Calculated properties

When PbZn2CdSe2Te2 in Cm is calculated with HISS, the V/N is 29.3 Å³/atom.
We ran r2SCAN+rVV10 on TiVSi2C4 in Pm and found that its V/N is 11.2 Å³/atom.
We ran LDA on trigonal CdPbSeTe in P3m1, no. 156 and found that its V/N is 34.5 Å³/atom.
We ran PBEsol on rhombohedral HgCd4S2Se3 in R3m, no. 160 and found that its V/N is 26.9 Å³/atom.
When orthorhombic ScV2N in Cmmm, no. 65 is calculated with r2SCAN, the V/N is 13.1 Å³/atom.
We ran PBE0 on orthorhombic TiSn3O8 in C222, no. 21 and found that its V/N is 13.0 Å³/atom.
When tetragonal TiTaCoAl5 in P4/mmm, no. 123 is calculated with r2SCAN (remark: not the ground state), the V/N is 15.4 Å³/atom.
When trigonal Ca3LaAl8 in P3m1, no. 156 is calculated with PBEsol, the V/N is 21.2 Å³/atom.
When rhombohedral Ir4Ni in R-3m, no. 166 is calculated with HISS, the V/N is 13.2 Å³/atom.
We ran vdW-DF2 on tetragonal Mg2SeTe in P4/mmm, no. 123 and found that its V/N is 25.9 Å³/atom.
We ran SevenNet-l3i5 (machine-learned potential) on Heusler TiCo2Ga (+4.5% equibiaxial strain in (001)) and found that its V/N is 12.7 Å³/atom. Experiment gives unstrained TiCo2Ga (Fm-3m) a volume of 12.47 Å³/atom (diffraction).
We ran r2SCAN-L on Sc2PAs in R-3m and found that its V/N is 19.5 Å³/atom.
When tetragonal TiPt6Pd in P4/mmm, no. 123 (-2% equibiaxial strain in (001)) is calculated with MACE-MPA-0 (machine-learned potential), the V/N is 15.2 Å³/atom.
We ran PBEsol on In4P2AsSb in P3m1 (-1% biaxial strain in the (0001) plane) and found that its V/N is 27.8 Å³/atom.
When tetragonal RbCsAg4P2 in I-4m2, no. 119 is calculated with rev-vdW-DF2, the V/N is 32.8 Å³/atom.
We ran HSE06 on cubic Mg2La in Fd-3m, no. 227 and found that its V/N is 28.5 Å³/atom. Experimentally, it has a volume of 28.14 Å³/atom (diffraction).
We ran r2SCAN+D3(BJ) on Al4SeS3 in Cm and found that its V/N is 22.6 Å³/atom.
When rhombohedral SrB2PtO6 in R-3, no. 148 (+2% equibiaxial strain in (11-20)) is calculated with r2SCAN, the V/N is 11.8 Å³/atom.
When rhombohedral LiScPb2O6 in R3, no. 146 is calculated with r2SCAN, the V/N is 12.6 Å³/atom.
When orthorhombic silicon disulfide (+3% [100] uniaxial strain) is calculated with PET-MAD-S 1.6+D3(BJ) (machine-learned potential), the V/N is 24.8 Å³/atom. When unstrained SiS2 (Ibam) is measured, the volume is 24.96 Å³/atom (diffraction).
We ran r2SCAN0 on monoclinic In5AlNP5 in Cm, no. 8 and found that its V/N is 22.5 Å³/atom.
When purple plague (AuAl2) in Fm-3m (-0.5% biaxial strain in the (111) plane) is calculated with r2SCAN-L, the V/N is 18.1 Å³/atom. In the lab, unstrained AuAl2 (Fm-3m) shows a volume of 18.00 Å³/atom (diffraction).
We ran Stillinger-Weber (force field) on rhombohedral Cd3Zn2Se2Te3 in R3m, no. 160 and found that its V/N is 29.2 Å³/atom.
When tetragonal TiPtNiZn in I-4m2, no. 119 is calculated with r2SCAN, the V/N is 13.5 Å³/atom.